Calculated properties

DFT-r2SCAN run on potassium tantalum oxide K2Ta2O5 (space group P42/mmc, no. 131) finished: computed bandgap energy = 0.00 eV
DFT-r2SCAN run on intermetallic MnZn3 (space group P63/mmc, no. 194) finished: magnetization M = 0.91 μB/atom
DFT-r2SCAN run on lanthanum carbide LaC2 (space group Immm, no. 71) finished: incompressibility = 97 GPa; vs lab value: LaC2 (tetragonal CaC2-type, I4/mmm): bulk modulus = 76.3 GPa (300 K, synchrotron powder XRD in diamond anvil cell)
DFT-r2SCAN run on ordered MgIn2Se1.5S2.5 (space group Cm, no. 8) finished: r2SCAN electronic dielectric constant = 6.79
DFT-PBEsol run on tantalum molybdenum nitride TaMoN (space group P4/nmm, no. 129) finished: incompressibility = 329 GPa
HSE06, on the structure from r2SCAN, of the electrons alone, at long wavelengths run on gadolinium niobium oxide GdNb3O6 (space group P6322, no. 182) finished: HSE06 birefringence = 1.115, HSE06 refractive index = 2.847
an optimally tuned hybrid (PBE-based) run on silver molybdenum oxide Ag4MoO4 (space group I-4, no. 82) finished: optimally tuned αSR = 23.5 %, second central moment of the Wannier function used in the tuning procedure = 4.81 Å²
DFT-r2SCAN run on ZnAlON (space group R3m), temperature: 300, grain: 20 finished: lattice thermal conductivity along the most conductive direction at 300 K (BTE, r2SCAN) = 52.38 W m-1 K-1, isotopically pure average lattice thermal conductivity at 300 K (r2SCAN, BTE) = 53.70 W m-1 K-1, relative weight of four-phonon processes in the scattering of heat-conducting phonons at 300 K (r2SCAN Boltzmann transport) = 5.5 %, Λ50 at 300 K (phonon BTE, r2SCAN) = 87.5 nm, BTE-calculated LTC along the a axis at 300 K using r2SCAN = 52.38 W m-1 K-1, BTE-calculated b-direction phonon thermal conductivity κph at 300 K in r2SCAN = 52.38 W m-1 K-1
phonons alone in r2SCAN, at 300 K run on molybdenum nitride Mo7N6 (space group R-3m, no. 166), spin-orbit: if heavy finished: phonon-limited electrical resistivity at 300 K (r2SCAN, including any spin-orbit correction) = 36.77 micro-ohm cm, electron λ_mfp (300 K, r2SCAN, any SOC correction applied) = 2.7 nm
DFT-HSE06 run on GaSb (space group Pbam) finished: computed direct band gap = 0.86 eV; vs lab value: GaSb (zincblende, F-43m): band gap = 0.7 eV (300 K)
perturbation theory (r2SCAN) run on NbSe2I2 (space group C2/m, no. 12), temperature: 600, bands: hse06, carriers: electrons, doping: 19 finished: ε∞ used in AMSET = 6.8
r2SCAN+U+rVV10 run on AlWO4 (space group C2/m) finished: computed direct band gap = 2.11 eV